Simulation summary

Calculations on LiAg3ZrSe4 [P-43m] with hybrid DFT (HSE06) yield a volume of 26.8 Å³ per atom.
Calculations on RhCo7 [Fm-3m] with PBEsol+DMFT yield a largest lasting moment of a d shell in the paramagnet of 0.909 μB, a largest instantaneous moment of a d shell of 1.662 μB and a mass enhancement of the quasiparticles of 2.371.
With SCAN, we obtain for Pt [I4/mmm] a density of states within about 0.2 eV of the Fermi level of 0.938 states/eV per atom and a mean Fermi velocity of 7.773 10⁵ m/s.
Calculations on rhombohedral RbKH2 (rubidium potassium hydride) [R3m] with DFT-PBEsol yield an energy of formation of -0.18 eV per atom.
Calculations on trigonal B3P2N [P3m1] with DFT (LDA) yield an energy of formation of -0.42 eV per atom.
Calculations on rhombohedral PbZn3Se4 (lead zinc selenide) [R3m] with DFT (LDA) yield an energy of formation of -0.53 eV per atom.
Calculations on tetragonal AgGaGeSe4 [I-4] (+1.2% uniaxial strain along [100]) with DFT-PBEsol yield a lowest optical phonon at the zone centre (negative if imaginary) of 50.09 cm⁻¹.
With r2SCAN+rVV10, we obtain for tetragonal PdNiGe (palladium nickel germanide) [P4/nmm] (-1.5% biaxial strain in the (110) plane) a density of states within about 0.2 eV of the Fermi level of 0.160 states/eV per atom.
Calculations on rhombohedral MgSc2HfO6 (magnesium scandium hafnium oxide) [R-3] with r2SCAN-L yield a calculated smallest direct gap of 4.885 eV.
Calculations on orthorhombic PdAgO2 (palladium silver oxide) [Pmmm] (+2% biaxial strain in the (001) plane) with DFT-PBEsol yield a volume of 13.7 Å³ per atom.
With DFT-PBEsol, we obtain for rhombohedral InAl6P6As [R3m] a hole mass (harmonic mean over directions) of 0.381 m_e, a shear modulus (Hill average) of 42.33 GPa, a Young's modulus (Hill average) of 108.2 GPa, an elastic constant C11 of 145.8 GPa and an elastic constant C12 of 53.25 GPa.
Calculations on orthorhombic Ca2Zn4AlGa3 intermetallic [C222] with optB86b-vdW yield a density of states within about 0.4 eV of the Fermi level of 0.346 states/eV per atom.
With BEEF-vdW, we obtain for triclinic SiGe3Te4I4 [P1] an energy of mixing from SiTeI and GeTeI in the C2/m structure of 2.320 meV/atom.
Calculations on tetragonal Ga4As2BiP [I-4] (+1.6% biaxial strain in the (110) plane, other dimensions held) with DFT (r2SCAN) yield a mean distance to the nearest neighbour of 2.478 Å, a shortest distance from Ga to its first shell of neighbours of 2.425 Å and a longest distance from Ga to its first shell of neighbours of 2.696 Å.
With HSE06+D3(BJ), we obtain for trigonal CdBr2 (cadmium bromide) [P3m1] a calculated band gap of 4.09 eV. In the lab, CdBr2 (R-3m) shows an optical gap of 4.96 eV (lowest exciton absorption band).
Calculations on tetragonal RbKS (rubidium potassium sulfide) [P4/nmm] with SevenNet-0+D3(BJ) (machine-learned potential) yield an elastic constant C44 of 8.04 GPa, a Poisson's ratio (Hill average) of 0.281, a longitudinal speed of sound in a polycrystal of 3.516 km/s, a transverse speed of sound in a polycrystal of 1.942 km/s and an elastic Debye temperature of 200.8 K.
With r2SCAN+rVV10, we obtain for tetragonal AgCuAl2S4 (silver copper aluminum sulfide) [I-42m] a volume of 19.5 Å³ per atom.
With DFT-PBEsol, we obtain for tetragonal Ta2Ti intermetallic [I4/mmm] a bulk modulus of 167 GPa.
With optPBE-vdW, we obtain for tetragonal MgLaAl2 intermetallic [P4/mmm] a bulk modulus of 51 GPa.
Calculations on cubic TiPdCuGa intermetallic [F-43m] with MACE-MPA-0 (machine-learned potential) yield a bulk modulus of 132 GPa.
Calculations on InAsO4 [I-4] with DFT (r2SCAN) yield a volume of 18.9 Å³ per atom.
With LDA (VWN), we obtain for tetragonal YRuIrSi2 (yttrium ruthenium iridium silicide) [I-4m2] a density of states within about 0.2 eV of the Fermi level of 0.319 states/eV per atom.
With SevenNet-l3i5+D3(BJ) (machine-learned potential), we obtain for hexagonal Xe [P6_3/mmc] (at 3 GPa) a volume of 49.4 Å³ per atom.
Calculations on orthorhombic KAuS (potassium gold sulfide) [Pnma] with evGW0@r2SCAN yield a calculated band gap of 3.55 eV.
With DFT (r2SCAN), we obtain for rhombohedral InSiP [R3m] a volume of 23.7 Å³ per atom.
With hybrid DFT (HSE06), we obtain for cubic Cd4LaY intermetallic [F-43m] a bulk modulus of 56 GPa.
With MACE-MPA-0 (machine-learned potential), we obtain for monoclinic TiNbRu4Rh2Al4 [C2/m] a volume of 14.2 Å³ per atom.
With DFT (r2SCAN), we obtain for rhombohedral Sc4Y3N7 (scandium yttrium nitride) [R3m] (remark: without LO-TO splitting) a top optical phonon of 626 cm⁻¹.
With DFT-PBEsol, we obtain for cubic WNi3 intermetallic [Pm-3n] a density of states within about 0.2 eV of the Fermi level of 0.239 states/eV per atom, a shear modulus (Hill average) of 55.76 GPa, a Young's modulus (Hill average) of 156.5 GPa, an elastic constant C11 of 502.7 GPa, an elastic constant C12 of 154.0 GPa and an elastic constant C44 of 19.42 GPa.
Calculations on K3ClBr2 [P-3m1] (at 1.5 GPa) with DFT (r2SCAN) yield a volume of 31.9 Å³ per atom.
Calculations on tetragonal TiRu5Si4 (titanium ruthenium silicide) [P4/mmm] with MACE-MPA-0 (machine-learned potential) yield a shear modulus (Hill average) of 116.9 GPa, a Young's modulus (Hill average) of 308.4 GPa, an elastic constant C11 of 510.9 GPa, an elastic constant C12 of 174.3 GPa, an elastic constant C13 of 175.9 GPa and an elastic constant C33 of 482.1 GPa.
With DFT (LDA), we obtain for tetragonal KRb2F3 (potassium rubidium fluoride) [I4/mmm] (remark: doubtful: it relaxed to a cell whose proportions differ from the given one's by over 8%) a mean electron mass of 0.61 electron masses.